First-principles data

Crystal, Space group, Case, Functional, Remark, Highest phonon wavenumber at q = 0 (without LO–TO splitting) [cm^-1], lab value
Mg2CdHgZnTe5, Cm, -, SevenNet-l3i5 (machine-learned potential), without LO-TO splitting, 233, -
tetragonal intermetallic MnFeAl2, "P4/mmm, No. 123", (100) in-plane biaxial strain of +2%, MACE-MPA-0 (machine-learned potential), without LO-TO splitting, 304, -
tetragonal intermetallic BaMg2Cu2, "I4/mmm, No. 139", -, HSE06, without LO-TO splitting, 221, -
scheelite-type strontium molybdate(VI), -, -, PBEsol, without LO-TO splitting, 887, "highest zone-centre phonon = 886 cm⁻¹ (powder, FT-Raman)"
orthorhombic SeO2 (selenious anhydride), "Pmc21, No. 26", uniaxially strained by +1% along [010], rVV10, doubtful: it relaxed to a cell whose proportions differ from the given one's by over 8%; without LO-TO splitting, 855, -
tetragonal Zr2VC2N, "I4/mmm, No. 139", -, MACE-MPA-0 (machine-learned potential), without LO-TO splitting, 671, -
orthorhombic Ca2Mg2AsS2Cl, "Imm2, No. 44", -, PET-MAD-S 1.6 (machine-learned potential), without LO-TO splitting, 319, -
rhombohedral Al2TeS, "R3m, No. 160", -, PBEsol, without LO-TO splitting, 332, -
ZnTe (zinc telluride), -, (001) in-plane biaxial strain of -1%, r2SCAN, without LO-TO splitting, 180, "unstrained ZnTe (zinc blende, F-43m): highest zone-centre phonon = 177 cm⁻¹ (single crystal, 300 K, off-resonance Raman)"
orthorhombic intermetallic RuPdAlGa, "Pmmm, No. 47", -, PET-OMAD-S (machine-learned potential), without LO-TO splitting, 301, -
hexagonal WH (tungsten monohydride), "P63/mmc, No. 194", (0001) in-plane biaxial strain of -1.5%, r2SCAN, without LO-TO splitting, 1071, -
monoclinic BF2, "P21/c, No. 14", 1 GPa, HSE06+D3, without LO-TO splitting, 1432, -
rhombohedral indium gallium aluminum phosphide In2Ga2Al3P7, "R3m, No. 160", -, PBEsol, without LO-TO splitting, 458, -
cubic lanthanum iron fluoride LaFeF6, "Fm-3m, No. 225", (110) in-plane biaxial strain of +0.8%, r2SCAN, without LO-TO splitting, 600, -
orthorhombic intermetallic HfNb2, "Cmmm, No. 65", -, PET-MAD-S 1.6 (machine-learned potential), without LO-TO splitting, 184, -
monoclinic InAl3Sb2As2, "Cm, No. 8", (010) in-plane biaxial strain of +1.6%, PBEsol, without LO-TO splitting, 337, -
LaS2, C2/m, -, HSE06, without LO-TO splitting, 471, -
hexagonal rhodium antimonide RhSb, "P63/mmc, No. 194", -, HSE06, without LO-TO splitting, 252, -
PN2F5, P1, -, PET-MAD-S 1.6+D3(BJ) (machine-learned potential), without LO-TO splitting, 2435, -
monoclinic K2CdBr2Cl2, "C2/m, No. 12", -, LDA, without LO-TO splitting, 245, -
Ga3AlP2As2, Pmm2, at 0.5 GPa, r²SCAN+D3(BJ), without LO-TO splitting, 437, -
monoclinic Pb2Sn2Se2STe, "Cm, No. 8", (001) in-plane biaxial strain of +2%, PET-OMat-S (machine-learned potential), without LO-TO splitting, 162, -
B2 rhodium aluminide, -, (111) in-plane biaxial strain of -1%, HSE06, without LO-TO splitting, 301, -
monoclinic manganese nickel phosphide MnNiP4, "P2/m, No. 10", -, SevenNet-l3i5 (machine-learned potential), without LO-TO splitting, 385, -